First-principles data

In5Sn2 [C2/m] by MS-B86bl (remark: doubtful: it includes the strain energy of another functional's geometry) → formation energy 0.0 eV per atom
orthorhombic ordered Mg0.2Zn0.8O [Immm, no. 71], substitutional gallium on the zinc site (Ga_{Zn}) (site 1 of 2), 1-in-20 replacement by DFT-HSE06 → calculated widest gap near the Fermi level 2.798 eV, calculated gap between filled and empty levels 0.000 eV [lab value: Mg0.2Zn0.8O (wurtzite, P63mc): band gap = 3.58 eV (film, 300 K, UV-Vis transmittance and reflectance)]
tetragonal CaGa2SiN4 [I-42m, no. 121], (100) facet, 4.9 Å thick film by HISS+SOC → calculated band gap 1.7 eV
trigonal Zr6CoSe2 [P31m, no. 157], neutral vacant zirconium site (Va_{Zr}) (14-fold site), calculated in a cell of 27 atoms by GAM → density of states within about 0.4 eV of the Fermi level 0.805 states/eV per atom
orthorhombic AuAg4In7 [Amm2, no. 38], neutral vacant silver site (Va_{Ag}), calculated in a cell of 24 atoms by rev-vdW-DF2 → density of states within about 0.4 eV of the Fermi level 0.393 states/eV per atom
hexagonal CaZnPb [P6_3mc, no. 186], (10-10) facet, 12.2 Å thick film by PET-OMAD-S (machine-learned potential) → surface energy 1.0 J/m²
tetragonal W5Mo [P4/mmm, no. 123] by OFR2 → density of states within about 0.2 eV of the Fermi level 0.489 states/eV per atom
Sc3InGa2N6 [Amm2], neutral Ga vacancy (site 2 of 2), 24-atom cell, from the pure elements by DFT-PBEsol → formation energy 4.7 eV
Ti6Ga2O [Fm-3m], (111) surface, 18.5 Å film by DFT-r2SCAN → work function 4.3 eV
Y4PdCu2Zn, (11-20) thin film, ≈7-Å-thick layer, film plane {110} in the underlying cubic frame, outermost Cu exchanged for Li by DFT-HSE06 → calculated band gap 0.0 eV
tetragonal Ti5RuFe4 [P4/mmm, no. 123], (110) facet, 8.3 Å thick film by DFT-HSE06 → density of states within about 0.2 eV of the Fermi level 0.519 states/eV per atom
CoS2Cl2 [C2/m], (001) surface, 20.9 Å film by HISS (remark: doubtful: a missing or small moment may come from starting with too little spin, or none) → work function 6.4 eV
monoclinic VPt2S4Te2 [C2/m, no. 12] by MS0 → net magnetic moment 0.2 μB per atom
Ti3Co2 [P4/mmm] by r2SCAN+rVV10 → density of states within about 0.2 eV of the Fermi level 0.744 states/eV per atom, spin polarisation near the Fermi level 40.94 %, largest spin moment on one atom 1.377 μB
Sc2ZrAl5 [I4/mmm], (100) surface, 10.2 Å film by optB88-vdW → density of states within about 0.2 eV of the Fermi level 0.598 states/eV per atom
MgYPt2 [P4/mmm], (110) surface, 7.3 Å film by DFT-PBEsol → mean distance to the nearest neighbour 2.753 Å, distance between the film's outermost nuclei 5.075 Å, shortest distance between two atoms 2.673 Å